According to MN12-SX, trigonal Pt₄ZrS₇Se₃ [No. 156] ((0001) biaxial strain, ε = +1.6%) has a calculated smallest valence-to-conduction band gap at the same k-point of 1.131 eV.
At the MACE-MPA-0 (machine-learned potential) level, rhombohedral InPd₂AgAu [No. 160] shows an isotropic shear modulus μ (Hill approximation) of 24.20 GPa, a Hill Young's modulus EH of 67.21 GPa, a second-order elastic constant C11 of 124.2 GPa, a second-order elastic constant C12 of 82.05 GPa, a second-order elastic constant C13 of 83.48 GPa and a second-order elastic constant C33 of 168.7 GPa.
At the DFT-PBEsol level, hexagonal Cu₂Ca₂PAs [No. 187] shows a calculated band-gap energy of 0.00 eV.
At the HSE06+D3 level, monoclinic ScSbSe₃ [No. 11] (+1.6% biaxial strain in (001), no Poisson relaxation) shows an average nearest-neighbor distance of 2.672 Å, a minimum first-shell distance around Sc of 2.695 Å and a distance from scandium to the furthest atom in its first coordination sphere of 2.841 Å.
According to MACE-MPA-0 (machine-learned potential), Zr2AgAuHg4 [Amm2] (remark: doubtful: it relaxed to a cell whose proportions differ from the given one's by over 8%) has an isotropic shear modulus μ (Hill approximation) of 25.24 GPa, a Hill Young's modulus EH of 69.35 GPa, a polycrystalline Poisson's ratio ν (Hill average) of 0.374, an isotropic aggregate VP of 3.129 km/s, a polycrystalline transverse sound velocity of 1.404 km/s and a Debye temperature from elastic wave velocities of 171.2 K.
According to DFT-PBEsol, tetragonal Sn₃CuBa [No. 107] has a V/N of 26.0 Å³/atom.
At the LAK level, cubic V₂RbCsN₄ [No. 216] (-3.6% biaxial strain in (001), no Poisson relaxation) shows a calculated smallest valence-to-conduction band gap at the same k-point of 1.085 eV.
At the WC level, cubic FeCrV₂ [No. 225] ([110]–[001] shear strain: +3%) shows a mean density of states in a window of roughly ±0.2 eV centred on EF of 0.490 states/eV per atom and a mean Fermi speed of 2.762 10⁵ m/s.
According to DFT-PBEsol, orthorhombic Zn₂CuBa [No. 63] ((100) biaxial strain, ε = +2%) has an energy relative to the unstrained structure of 3.314 meV per atom and a mean in-plane normal stress in the tension-positive convention of 1.253 GPa.
At the DFT (LDA) level, monoclinic VSn₂TiSe₃S₅ [No. 6] shows a magnetization M of 0.08 μB/atom.
At the DFT-PBEsol level, orthorhombic Ni₁₄PtFe [No. 38] shows a magnetization M of 0.72 μB/atom.
According to HSEsol, orthorhombic V₃B₄ [No. 71] (under uniaxial strain of +3% in the [001] direction) has a calculated band-gap energy of 0.00 eV.
According to DFT (r2SCAN), trigonal Al₂GaP₃ [No. 156] has a V/N of 20.4 Å³/atom.
According to r²SCAN-L, cubic Zn₃CrSe₄ [No. 215] (AFM, alternating (001) planes) has a calculated band-gap energy of 0.00 eV.
According to DFT (r2SCAN), hexagonal CaBaNH [No. 186] (uniaxial ε_[0001] = +2.4%, ε⊥ = 0) has an energy relative to the unstrained structure of 2.182 meV per atom and a uniaxial stress (+ tensile, − compressive) of 1.781 GPa.
According to DFT (LDA), VS2 [Fmm2] (remark: doubtful: it includes the strain energy of another functional's geometry) has a formation energy from the elements of -1.05 eV/atom.
At the HISS level, cubic Pt₃Rh [No. 221] ((001) biaxial strain, ε = +1.2%) shows a mean density of states in a window of roughly ±0.2 eV centred on EF of 1.188 states/eV per atom, a mean Fermi speed of 4.099 10⁵ m/s, an energy relative to the unstrained structure of 0.523 meV per atom and a mean in-plane normal stress in the tension-positive convention of 1.032 GPa.
According to GLLB-SC, tetragonal VInO₄ [No. 88] ([100]–[001] shear strain: +1.5%) has an electron effective mass of 1.25 m_0.
At the MS-B86bl level, CdSc2SnO6 [R3] (on the lattice of MgSc2SnO6) shows a reciprocal of the direction-averaged inverse hole effective mass of 1.692 m_0.
At the PET-OMat-S (machine-learned potential) level, orthorhombic MgRbCsH₄ [No. 63] shows a formation energy from the elements of -0.24 eV/atom.
In the lab, AlMn (τ, P4/mmm) shows an ordered moment of 1.94 μB (for Mn). According to DFT (r2SCAN), tetragonal AlMn [No. 123] has a mean density of states in a window of roughly ±0.2 eV centred on EF of 0.520 states/eV per atom, a mean Fermi speed of 5.178 10⁵ m/s, a spin polarization near the Fermi level of -46.05 % and a highest spin moment of any atom of 2.795 μ_B.
According to PBEsol+D3(BJ), Cs2AuAs [Cmcm] (remark: doubtful: it relaxed to a cell whose proportions differ from the given one's by over 8%) has an isotropic shear modulus μ (Hill approximation) of 11.60 GPa, a Hill Young's modulus EH of 30.77 GPa, a polycrystalline Poisson's ratio ν (Hill average) of 0.327, an isotropic aggregate VP of 2.519 km/s, a polycrystalline transverse sound velocity of 1.278 km/s and a Debye temperature from elastic wave velocities of 135.1 K.
According to mBEEF, tetragonal Al₃GaRh₄La₂ [No. 115] has a mean density of states in a window of roughly ±0.2 eV centred on EF of 0.513 states/eV per atom.
At the PET-OMat-S (machine-learned potential) level, orthorhombic InSn₂Ni₃ [No. 63] shows a formation energy from the elements of -0.19 eV/atom.
According to DFT-PBEsol, GeSc2S2Te2 [Imm2] (+1.5% uniaxial strain along [010]) has a V/N of 24.3 Å³/atom.
According to MACE-MPA-0 (machine-learned potential), tetragonal WHf₄N₄ [No. 87] (remark: without LO-TO splitting) has a highest optical phonon frequency at Γ of 509 cm-1.
According to MACE-MPA-0 (machine-learned potential), BeSn2ZnTe4 [C2/m] (-3% biaxial strain in the (001) plane, other dimensions held) has an energy relative to the unstrained structure of 15.65 meV per atom and a mean in-plane normal stress in the tension-positive convention of -3.374 GPa.
At the DFT (r2SCAN) level, orthorhombic NiPdCo₆ [No. 25] shows a magnetization M of 1.49 μB/atom.
At the DFT (LDA) level, W4ReMo3Sn4 [Amm2] (+1.5% biaxial strain in the (100) plane, other dimensions held) shows a mean density of states in a window of roughly ±0.4 eV centred on EF of 0.455 states/eV per atom.
Experiment gives C6F15P (R-3) at ambient pressure a volume of 12.85 Å³/atom (100 K, diffraction). According to HSE06+D3, C6F15P [R-3] (at 4.5 GPa) has a V/N of 10.6 Å³/atom.
At the PET-OMat-S (machine-learned potential) level, Nb4Mn3Fe [Pmmm] (-0.8% biaxial strain in the (010) plane) shows a V/N of 14.4 Å³/atom.
According to rev-vdW-DF2, SiPH6F [R3m] has a V/N of 14.3 Å³/atom.